compound, space group, experiment, functional, result
WO₃, R3c, WO3 (P21/c): volume 13.24 Å³/atom (diffraction), DFT (r2SCAN), volume per atom 13.5 Å^3/atom
LaTe₃, Cmcm, -, DFT-PBEsol, lowest principal resistivity ρ_min at 300 K (phonon scattering only) 20.74 μΩ cm; ρ_max/ρ_min over crystal directions 63.83; electron-phonon resistivity at 77 K in the Ziman approximation 6.94 μΩ cm; phonon-limited TCR at 300 K 0.341 % per K; Drude relaxation time at 300 K 4.8 fs; PBEsol plasma energy 5.63 eV
(As₂)(As₄S₄), P-4m2, -, HSE06+D3, total magnetic moment per atom 0.00 μB per atom
Sr₄Bi₃Te (211), Im-3m, -, r2SCAN+rVV10, ionization energy 3.03 eV
In₁₄O₁₅, Cm, -, DFT (r2SCAN), formation enthalpy -1.55 eV atom⁻¹
In₂TiSe₅, P-1, -, G0W0 from r2SCAN, onset energy of fast electron-initiated impact ionization (G0W0) 2.7 eV; fast impact ionisation onset E_onset for holes (G₀W₀) 2.5 eV; G0W0 electron lifetime at 15 eV above the CBM 0.52 fs; computed G0W0 quasiparticle gap used in the ionisation rate calculation 1.02 eV
K₂PdS₂, Immm, -, DFT-PBEsol, modulus of elasticity in shear 19 GPa; E-modulus 49 GPa
BiCdO₃, R3, -, DFT (r2SCAN), crystal density 8.51 g/cm³; energy relative to competing phases 22 meV per atom; E_coh per atom 3.53 eV atom⁻¹